Computed values

Task: estimate the DFT-r2SCAN result for monoclinic BaGe2F6 (C2/c, monoclinic).
Answer: ε_s 7.3

Q: What does r²SCAN and r²SCAN+rVV10 give for SrBr2·6H2O (P321)?
A: The ε_s is 6.4.

Task: estimate the r²SCAN and r²SCAN+rVV10 result for olivine-type Mg2SnSe4.
Answer: ε_s 11.1

Q: What does DFT-r2SCAN give for orthorhombic CdZnS2 (Pmn2_1, orthorhombic)?
A: The ε_s is 8.9.

Q: What does r²SCAN+U and HSE06 give for MnCrTi(PO4)3 (R3c)?
A: The ε_s is 10.1.

Task: estimate the r²SCAN and r²SCAN+rVV10 result for monoclinic TiGeTe6 (C2/m, monoclinic).
Answer: ε_s 43.6

Q: What does DFT-r2SCAN give for orthorhombic CaBiVO5 (Pbca, orthorhombic)?
A: The ε_s is 14.2.

Q: What does r²SCAN and r²SCAN+rVV10 give for Sr5P4 (Cmce)?
A: The ε_s is 17.2.

Q: What does DFT-r2SCAN give for cubic strontium indate (SrIn2O4) (Fd-3m, cubic)?
A: The ε_s is 9.5.
Experimentally, SrIn2O4 (Pnma) has a static permittivity of 11.2 (polycrystal, infrared reflectivity).

Task: estimate the r²SCAN and r²SCAN+rVV10 result for rhombohedral Bi2MgTe4 (R-3m, rhombohedral).
Answer: ε_s 48.5

Q: What does DFT-r2SCAN give for tetragonal BaPb2BrF5 (P4/nmm, tetragonal)?
A: The ε_s is 22.1.

Task: estimate the r²SCAN+U result for orthorhombic yttrium cobaltite.
Answer: ε_s 15.7

Q: What does DFT-r2SCAN give for orthorhombic CaZnO2 (Pna2_1, orthorhombic)?
A: The ε_s is 8.8.

Task: estimate the DFT-r2SCAN result for hexagonal Zn2Sn3O8 (P6_3mc, hexagonal).
Answer: ε_s 10.8

Q: What does r²SCAN and r²SCAN+rVV10 give for tetragonal AgInGeSe4 (I-4, tetragonal)?
A: The ε_s is 10.8.

Q: What does DFT-r2SCAN give for Nd2O2(O2) (C2/m)?
A: The ε_s is 13.1.

Q: What does r²SCAN+U and HSE06 give for monoclinic Zn2TaMoO6 (P2_1/m, monoclinic)?
A: The ε_s is 76.4.

Q: What does DFT-r2SCAN give for Sn(PO4)F (Pnma)?
A: The ε_s is 6.4.

Task: estimate the DFT-r2SCAN result for rhombohedral Ba2CaC6O6N6 (R-3, rhombohedral).
Answer: ε_s 8.2

Task: estimate the r²SCAN and HSE06 result for 6H-perovskite Ba3TmRu2O9.
Answer: ε_s 23.2

Task: estimate the DFT-r2SCAN result for cubic MgTiRhGa (F-43m, cubic).
Answer: ε_s 38.1

Q: What does r²SCAN and HSE06 give for BaCu2Ge3O9·H2O (Cmcm)?
A: The ε_s is 10.2.

Task: estimate the r²SCAN+U and HSE06 result for HfV2O6 (C2/m).
Answer: ε_s 15.4

Task: estimate the DFT-r2SCAN result for triclinic AgPd(BF4)F2 (P1, triclinic).
Answer: ε_s 5.5